First-principles data

Ni2Lu2O7 in #74 | r2SCAN+U | computed bandgap 0.73 eV
WCu2O4 in #36 | HSE06 hybrid DFT | computed bandgap 0.81 eV [experiment: WCu2O4 (P1): band gap 1.97 eV (powder, diffuse reflectance)]